First-principles data

At the DFT-LDA level, Li₂CN₂ (lithium cyanamide) [I4/mmm] (+0.5% biaxial strain in the (001) plane) (remark: without LO-TO splitting) shows a highest phonon wavenumber at q = 0 (without LO–TO splitting) of 2093 cm-1. Experimentally, unstrained Li2CN2 (I4/mmm) has a highest zone-centre phonon of 2035 cm⁻¹ (powder, diffuse-reflectance FTIR).
At the HISS level, IrGe₄ [P3₁21] (-4.5% biaxial strain in the (0001) plane, other dimensions held) shows a calculated bandgap of 0.00 eV.
At the r²SCAN level, Ba₂Li₆In [P3̄m1] (-1.5% uniaxial strain along [0001]) shows a calculated bandgap of 0.00 eV.
At the HSE level, Cu2Sn3Pb [Pn-3m] shows a calculated bandgap of 0.00 eV.
According to GGA-PBEsol, Pb₂ZnSnTe₄ [R3m] has an enthalpy of formation of -0.27 eV/atom.
At the SevenNet-l3i5 (machine-learned potential) level, Ba₂NbIrO₆ [Fm3̄m] shows a lowest q = 0 optical phonon frequency ν_opt (minus sign if imaginary) of 106.5 cm-1.
At the r²SCAN level, MgIr₂C₆ [Cmmm] shows an enthalpy of formation of 1.94 eV/atom.
At the GGA-PBEsol level, PuGa₂ [P6/mmm] shows a total magnetic moment per atom of 1.87 μB per atom.
According to rVV10, C₁₄H₈Fe₂N₆O₄S₄ [P1̄] (at 8 GPa) (remark: doubtful) has a conduction-band effective mass of 4.43 m_e.
According to EAM (force field), Ti5CuAl4 [P4/mmm] has a C44 of 33.73 GPa, a polycrystalline Poisson's ratio ν (Hill average) of 0.349, a longitudinal wave speed c_L in a polycrystal of 5.236 km/s, a transverse wave speed c_T in a polycrystalline solid of 2.522 km/s and an elastic-constant Debye temperature T_D of 329.4 K.
According to PBEsol+DMFT, NbWS₄ [R3m] has a largest persistent d-electron local moment in the paramagnet of 0.209 μ_B, a max. d-shell μ_inst of 1.688 μ_B and a quasiparticle mass enhancement factor m*/m_b of 1.130.
According to r²SCAN, Ag₂GeSiTe₄ [C2] has a ρ of 5.316 g cm⁻³ and a mean nearest-neighbour distance of 2.652 Å.
At the rev-vdW-DF2 level, W₄S₆TeSe [Pm] shows an enthalpy of formation of -0.77 eV/atom.
According to HSE, a sheet of CdPb5O6 (on the lattice of CdSn5O6) (remark: doubtful) has an E_vac − E_CBM of 2.27 eV.
At the MACE-MPA-0 (machine-learned potential) level, Fe2Co5Ni3 [C2/m] (remark: without LO-TO splitting) shows a highest phonon wavenumber at q = 0 (without LO–TO splitting) of 237 cm-1.
At the GGA-PBEsol level, Pt3Ni [P63/mmc] (at 8 GPa) shows a total magnetic moment per atom of 0.25 μB per atom.
According to v2-sregTM, PdPt₃Se₈ [R3̄] (+2.4% biaxial strain in the (0001) plane, other dimensions held) has a near-Fermi-level density of states (DOS, window half-width ≈ 0.4 eV) of 0.664 states/eV per atom.
According to r2SCAN+D3(BJ), ZrSn2S3Se3 [Cm] has a hole eff. mass (directional harmonic avg.) of 0.368 m_e.
At the MACE-MPA-0 (machine-learned potential) level, CaTiH₄ [R3̄m] (remark: without LO-TO splitting) shows a highest phonon wavenumber at q = 0 (without LO–TO splitting) of 1439 cm-1.
At the BEEF-vdW level, Ti5VAlC3 [R3m] (+1% uniaxial strain along [0001]) shows a total magnetic moment per atom of 0.04 μB per atom.
According to GGA-PBEsol, HfWZr₂Si₄ [Pmm2] has a ρ of 8.121 g cm⁻³, a mean nearest-neighbour distance of 2.627 Å, a cell length a of 3.678 Å, a lattice parameter b of 7.521 Å, a cell length c of 4.856 Å and an average distance from the Zr site to its 12 nearest neighbors of 2.934 Å.
According to DSH, Mg₂Cu₄SiGeS₆Se₂ [Cm] (at 20 GPa) has a calculated bandgap of 2.15 eV.
At the AM05 level, cubic manganese sesquioxide (remark: doubtful: it includes the strain energy of another functional's geometry) shows an enthalpy of formation of -1.60 eV/atom. Measurements on it find a formation enthalpy of -959 kJ/mol, or -1.988 eV/atom (cubic).
At the MS0 level, Mg₂GeO₄ (magnesium orthogermanate) [I4/mmm] shows a hole eff. mass (directional harmonic avg.) of 1.245 m_e and a median photon energy of the optical transitions of 11.37 eV.